Crystal & Space group & System & Theory & Remark & Result & observed \\
\hline
zinc-blende CdS & - & - & PBEsol & doubtful & mean electronic relative permittivity 6.479 & electronic permittivity = 5.27 (zincblende) \\
Mg₃As₂ & Pn3̄m & at the lattice parameters of Mg₃P₂ & PBEsol & doubtful & mean electronic relative permittivity 9.090; long-wavelength refractive index (mean over directions) 3.015 & - \\
zinc-blende AlP & F-43m & at 6 GPa & PBEsol & - & mean electronic relative permittivity 8.280; long-wavelength refractive index (mean over directions) 2.877; birefringence (extraordinary less ordinary index) 0.000 & AlP (zinc-blende, F-43m) at ambient pressure: electronic permittivity = 7.5; AlP (zincblende, F-43m) at ambient pressure: refractive index = 2.85 (approximate, visible range) \\
ScInN₂ & P3̄m1 & +2.4% uniaxial deformation along [0001] & PBE & doubtful & mean electronic relative permittivity 10.56; long-wavelength refractive index (mean over directions) 3.250 & - \\
polar orthorhombic ZrO₂ & - & biaxially strained by +2% in the (100) plane & PBEsol+D3(BJ) & - & mean electronic relative permittivity 5.563; long-wavelength refractive index (mean over directions) 2.359 & unstrained ZrO2 (phase not stated): electronic permittivity = 4.8 (refractive index squared), refractive index = 2.15 \\
YIn₄N₅ & C2/m & - & PBEsol & doubtful & mean electronic relative permittivity 10.08; long-wavelength refractive index (mean over directions) 3.175 & - \\
YSc2InN4 & I-4m2 & +1% biaxial strain in the (001) plane & PBE & doubtful & mean electronic relative permittivity 10.47; long-wavelength refractive index (mean over directions) 3.236 & - \\
zinc-blende AlSb & - & biaxially strained by +1.5% in the (111) plane & PBEsol & doubtful & mean electronic relative permittivity 12.30 & unstrained AlSb (cubic, F-43m): electronic permittivity = 10.24 \\
beta-CsCl & - & - & PBEsol & - & mean electronic relative permittivity 2.504 & CsCl (Pm-3m): electronic permittivity = 2.6 \\
CsCl-type TlI & Pm-3m & - & PBE & - & mean electronic relative permittivity 6.640 & TlI (Cmcm): electronic permittivity = 7.7 (square of refractive index, labelled sodium D line) \\
WS₂ & P6₃/mmc & - & LDA & - & mean electronic relative permittivity 11.87; long-wavelength refractive index (mean over directions) 3.446 & refractive index = 2.44 (layered, uniaxial, at 1550 nm, along c, spectroscopic ellipsometry); WS2 (3R, R3m): electronic permittivity = 6.8 (along c, from reflectance at 0.83 um, at liquid-nitrogen temperature) \\
WMoS₄ & P6̄m2 & - & LDA & - & mean electronic relative permittivity 12.41; long-wavelength refractive index (mean over directions) 3.522 & - \\
MgZnO₂ & P3m1 & biaxially strained by -3% in the (101̄0) plane & r2SCAN+D4 & - & mean electronic relative permittivity 3.691; long-wavelength refractive index (mean over directions) 1.921 & - \\
Al4Te2SeS & P3m1 & - & PBE+D3(BJ) & doubtful & mean electronic relative permittivity 7.670; long-wavelength refractive index (mean over directions) 2.769 & - \\
3C-SiC & F4̄3m & (001) plane strained biaxially by +1%, remaining dimensions unchanged & PBE+D3(BJ) & - & mean electronic relative permittivity 7.001; long-wavelength refractive index (mean over directions) 2.646; birefringence (extraordinary less ordinary index) -0.009 & unstrained SiC (3C, F-43m): electronic permittivity = 6.52 (index squared extrapolated to zero photon energy, refractive index extrapolation); unstrained SiC (phase not stated): size of the birefringence = 0.043 (visible); unstrained SiC (β, F-43m): refractive index = 2.63 (at 589 nm) \\
Cd3F2Br4 & I4/mmm & - & PBEsol & - & mean electronic relative permittivity 3.386; lowest optical phonon at the zone centre (negative if imaginary) -29.67 cm⁻¹ & - \\